[r2SCAN+rVV10] intermetallic NbRuBi in P4mm: volume per atom = 20.4 Å^3/atom
[DFT-r2SCAN] zirconium manganese aluminum arsenide Zr₃Mn₃AlAs₂ in P-62m: volume per atom = 17.0 Å^3/atom
[DFT-r2SCAN] Pt6Pb4P in P-6m2: volume per atom = 21.4 Å^3/atom
[DFT-r2SCAN] SrLu₂O₄ (strontium lutetium oxide) in Pnma: volume per atom = 13.9 Å^3/atom
[DFT-r2SCAN] intermetallic BaAl₃ in I4₁/amd: volume per atom = 26.2 Å^3/atom
[DFT-r2SCAN] Al₂Mo₃O₁₂ (aluminum molybdate) in R-3: volume per atom = 15.8 Å^3/atom
[DFT-r2SCAN] Ba3Sb2O3 in P63mc: volume per atom = 27.1 Å^3/atom
[DFT-r2SCAN] intermetallic Ho₂RuPt in P2₁/m: volume per atom = 22.2 Å^3/atom
[DFT-r2SCAN] Nd₄CdS₅F₄ in P4/nmm: volume per atom = 18.4 Å^3/atom
[optB86b-vdW] Zr3I2Cl in Cm: volume per atom = 27.2 Å^3/atom
[DFT-r2SCAN] Ba₃BN₃ in P4/mmm: volume per atom = 21.1 Å^3/atom
[r2SCAN+rVV10] rock-salt CsF in Fm-3m: volume per atom = 26.3 Å^3/atom; vs expt.: volume = 27.11 Å³/atom (diffraction)
[DFT-r2SCAN] Th₂ZnAs₂O₂ in P-4m2: volume per atom = 19.2 Å^3/atom
[DFT-r2SCAN] potassium cerium oxide K₂CeO₃ in C2/m: volume per atom = 17.5 Å^3/atom
[DFT-r2SCAN] thulium aluminum sulfide TmAl₃S₆ in I422: volume per atom = 22.1 Å^3/atom
[r2SCAN+rVV10] ZnAlAsSe in R3m: volume per atom = 22.6 Å^3/atom